* Hf2ZnGa in Fm-3m: PBEsol atomic volume 17.5 Å3/atom
* β-Y₂Si₂O₇: SevenNet-0 (machine-learned potential) atomic volume 13.4 Å3/atom [measured: volume 12.91 Å³/atom (100 K, diffraction)]
* Zn₅CaAs₄ in No. 164: PET-MAD-S 1.6 (machine-learned potential) atomic volume 19.6 Å3/atom
* Al₃In₂As₅ in No. 119, at 1 gigapascals: MACE-MPA-0+D3(BJ) (machine-learned potential) atomic volume 24.6 Å3/atom
* AlGaNAs in No. 17, (010) biaxial strain, ε = +2%: r²SCAN atomic volume 16.3 Å3/atom
* NiC₂N₂SeS in No. 8: rVV10 atomic volume 16.8 Å3/atom
* Rb₂CsAt₃ in No. 164, (0001) biaxial strain, ε = +1%: rSCAN atomic volume 58.0 Å3/atom
* In₆P₄AsSb in No. 156: GFN1-xTB (tight binding) atomic volume 27.9 Å3/atom